Simulation summary

Q: What does r²SCAN give for SnInV4Nb2 (space group P4/mmm, tetragonal)?
A: The max. atomic moment is 2.09 μB, the magnetization is 0.00 T, the spin polarization ratio at the Fermi energy (absolute value) is 0.00 % and the lowest energy among non-FM spin configurations, referenced to FM is -283 meV per magnetic atom.

Q: What does r²SCAN give for Ga2Rh4FeMn2Zr (space group C2/m, monoclinic)?
A: The B0 is 171 GPa.

Task: estimate the r²SCAN result for Pd3Fe2Si (space group P4/mmm, tetragonal).
Answer: max. atomic moment 3.28 μB, magnetization 0.95 T, spin polarization ratio at the Fermi energy (absolute value) 61 % and lowest energy among non-FM spin configurations, referenced to FM 5 meV per magnetic atom

Task: estimate the r²SCAN result for ZrFe2Co2Al8 (space group P4/nmm).
Answer: net spin moment 0.00 μ_B/atom

Task: estimate the r2SCAN+rVV10 result for ZnNi2As2 (space group P-1, triclinic).
Answer: theoretical density 7.74 g cm⁻³, E_hull (compound itself excluded from the hull) 10 meV atom⁻¹, cohesive energy 3.80 eV per atom and density of states at the Fermi level 0.34 per eV per atom

Task: estimate the r²SCAN result for WVCaSrO6(010) (space group P-1, triclinic).
Answer: surface formation energy 1.41 J m-2

Q: What does r2SCAN+rVV10 give for In2PtSe5 (space group P-1, triclinic)?
A: The theoretical density is 6.91 g cm⁻³, the E_hull (compound itself excluded from the hull) is 83 meV atom⁻¹ and the cohesive energy is 3.62 eV per atom.

Q: What does r²SCAN give for FeMnB (space group C2/m, monoclinic)?
A: The formation enthalpy is -0.23 eV per atom.

Task: estimate the HSE06+D3 result for Y2FeS5 (space group P-1).
Answer: volume per atom 18.5 Å³ per atom

Q: What does HSE06 give for Be4Mn2B2O11 (space group Cc)?
A: The formation enthalpy is -2.31 eV per atom.

Q: What does r2SCAN+rVV10 give for Au3YP2 (space group C2/m, monoclinic)?
A: The theoretical density is 10.09 g cm⁻³, the E_hull (compound itself excluded from the hull) is 79 meV atom⁻¹, the cohesive energy is 4.40 eV per atom and the density of states at the Fermi level is 0.15 per eV per atom.

Task: estimate the GGA-PBEsol result for CoMn3Sc2 (space group P63/mmc, hexagonal).
Answer: formation enthalpy -0.20 eV per atom

Task: estimate the r²SCAN result for Mn3CrTiHf (space group P63mc, hexagonal).
Answer: max. atomic moment 2.71 μB, magnetization 0.48 T and spin polarization ratio at the Fermi energy (absolute value) 0.00 %

Q: What does r2SCAN+rVV10 give for B3N3I2 (space group Pc, monoclinic)?
A: The volume per atom is 17.0 Å³ per atom.

Q: What does r²SCAN give for Mg3Sr2S5 (space group P3, trigonal)?
A: The theoretical density is 3.09 g cm⁻³, the E_hull (compound itself excluded from the hull) is 101 meV atom⁻¹ and the cohesive energy is 4.24 eV per atom.

Q: What does r2SCAN+rVV10 give for chlorine cyanide (space group Pmmn, orthorhombic)?
A: The volume per atom is 19.1 Å³ per atom.
As measured, it has a volume of 21.63 Å³/atom (diffraction).